First-principles data

Crystal, Space group, Case, Functional, Remark, Result, lab value
SnPb2O6, C2/m, -, mBJ, doubtful, hole conductivity effective mass (directional harmonic mean) 2.422 m_0, -
ilmenite-type LiNbO3, -, -2.4% biaxial strain in the (0001) plane, HSE06@PBE, -, calculated lowest direct band-gap energy E_dir 5.896 eV, "unstrained LiNbO3 (R3c): smallest direct gap 4.0 eV (single crystal, 298 K, direct transition)"
Ni5Cu3In4, P3m1, -2% uniaxial strain along [0001], SevenNet-0 (machine-learned potential), -, strain energy E_s 2.204 meV atom⁻¹; tension-positive uniaxial stress -2.626 GPa, -
trigonal In2GaAlN4, P3m1, P3m1 order with 40% unlike pairs, PET-OMAD-S (machine-learned potential), -, average volume per atom 13.2 Å^3/atom, -
Li2Sr6SbAsO12, R-3, +1.6% biaxial strain in the (11-20) plane, HSE06@PBE, -, calculated lowest direct band-gap energy E_dir 5.023 eV, -
rutile TiO2, P4_2/mnm, -1.5% biaxial strain in the (110) plane, vdW-DF2, -, average volume per atom 10.9 Å^3/atom, unstrained TiO2 (P42/mnm): volume 10.41 Å³/atom (diffraction)
rhombohedral KLaTe2, R-3m, -3% uniaxial strain along [1-100], GGA-PBEsol, -, strain energy E_s 4.228 meV atom⁻¹; tension-positive uniaxial stress -1.116 GPa, -
wurtzite GaP, -, -, HSE06@PBE, -, calculated energy gap 2.16 eV, "GaP (P63mc): band gap 2.19 eV (nanostructure, film, 10 K, photoluminescence excitation)"
YIn2GaO6, R3, on the lattice of ScIn2GaO6, GGA-PBEsol, -, hole conductivity effective mass (directional harmonic mean) 1.742 m_0, -
hexagonal Zr5CuPb3, P6_3/mcm, "+1% biaxial strain in the (10-10) plane, other dimensions held", GGA-PBE, -, DOS within ~0.4 eV of E_F 0.808 states/eV per atom; strain energy E_s 3.270 meV atom⁻¹; direction-averaged in-plane stress σ_ip (positive for tension) 2.292 GPa, -
tetragonal PbSnZr2O6, P4/mmm, -, HSE06@PBE, -, calculated lowest direct band-gap energy E_dir 3.112 eV, -
rhombohedral Al4C3, R-3m, "+2.4% uniaxial strain along [1-100], other dimensions held", GGA-PBE, -, hole conductivity effective mass (directional harmonic mean) 0.681 m_0; strain energy E_s 6.376 meV atom⁻¹; tension-positive uniaxial stress 7.182 GPa, -
monoclinic ordered Zr0.5Ti0.5Si, P2_1/m, -, PET-OMat-S (machine-learned potential), -, average volume per atom 16.4 Å^3/atom, -
hexagonal WMoS2Se2, P-6m2, +0.5% biaxial strain in the (0001) plane, GW (G₀W₀@PBE), -, calculated energy gap 0.98 eV, "WMoS2Se2 (alloy, P63/mmc): optical gap 1.74 eV (nanostructure, UV-Vis absorbance)"
HgCdSeTe, Pmm2, -3% biaxial strain in the (010) plane, HSE, -, calculated energy gap 0.49 eV, -
In3AlB2P6, Cm, -, HSE06@PBE, -, calculated energy gap 1.05 eV, -